the bands' velocities (r2SCAN, with PBEsol's spin-orbit correction) run on orthorhombic Sc3GeTe2 [#71], spin-orbit: if heavy finished: unscreened plasma frequency ωp from the r²SCAN functional = 3.41 eV
r2SCAN meta-GGA run on tetragonal silver copper gallium selenide AgCuGa2Se4 [#82], (102) surface plane finished: surface energy σ = 0.41 J m⁻²
r2SCAN+rVV10 run on LiGaSb4 [F222] finished: bulk modulus = 28 GPa
r2SCAN meta-GGA run on tetragonal Na4TeO5 [#79] finished: cell volume per atom = 12.6 Å3/atom; vs experimental value: Na4TeO5 (P-1): volume 11.88 Å³/atom (diffraction)
r2SCAN meta-GGA run on VCoAs [F-43m] finished: elastic shear modulus = 71 GPa, Young's modulus E = 185 GPa
r2SCAN meta-GGA run on hexagonal intermetallic Ba3Mg2Cd3 [#193] finished: total magnetic moment per atom = 0.00 μ_B/atom
Boltzmann equation in the hybrid HSE06 run on tetragonal VOF [#87], temperature: 300 finished: mean phonon Γ/ω (HSE06, 300 K) = 1.2 %, relative weight of the Wigner coherence term in κ_lat at 300 K (BTE with the HSE06 hybrid functional) = 2.12 %
DD-r2SCANH with spin-orbit coupling run on triclinic CsIn5(TeO3)4Br8 [#1] finished: calculated band-gap energy = 5.48 eV
r2SCAN, for the best-conducting or the mean polarisation run on cubic magnesium zirconium sulfide MgZr2S4 [#227] finished: lowest plasmon energy for the most conductive or the average polarisation = 1.65 eV
r2SCAN+rVV10 run on trigonal ZrTaAsS [#156], (10-11) surface plane finished: surface energy σ = 2.08 J m⁻²
Meep, on r2SCAN run on hexagonal intermetallic ZrRuRhAl [#186] finished: 365 nm extinction ratio as a wire-grid polarizer = 32.7 dB, wire-grid transmission for the passed polarisation at 365 nm = 65 %
r2SCAN meta-GGA run on tetragonal intermetallic Mg6Pd3Sn [#123], (001) surface plane finished: surface energy σ = 0.62 J m⁻²
r2SCAN meta-GGA run on Mo [Im-3m] finished: bulk modulus = 273 GPa; vs experimental value: bulk modulus 260 GPa (bcc, 293 K, adiabatic)
r2SCAN+rVV10 run on monoclinic Zn3GeP2Se2 [#6] finished: crystal density = 4.81 g/cm³, energy relative to competing phases = 69 meV per atom, cohesion energy = 3.19 eV per atom
r2SCAN meta-GGA run on Mo3Re2Si3 [I4/m] finished: calculated band-gap energy = 0.00 eV
r2SCAN meta-GGA run on rhombohedral lutetium yttrium nitride LuYN2 [#166], temperature: 300 finished: r2SCAN-BTE phonon thermal conductivity at 300 K, maximised over all directions = 16.63 W m-1 K-1, mean κ_lat at 300 K with no phonon–isotope scattering (r2SCAN phonon BTE) = 15.55 W m-1 K-1, r2SCAN BTE 4ph share of heat-carrying phonon scattering at T = 300 K = 7.7 %, Λ50 at 300 K (phonon BTE, r2SCAN) = 26.4 nm, lattice thermal conductivity κa at 300 K from r2SCAN BTE calculations = 16.63 W m-1 K-1, κL along b at 300 K (r2SCAN, phonon BTE) = 16.63 W m-1 K-1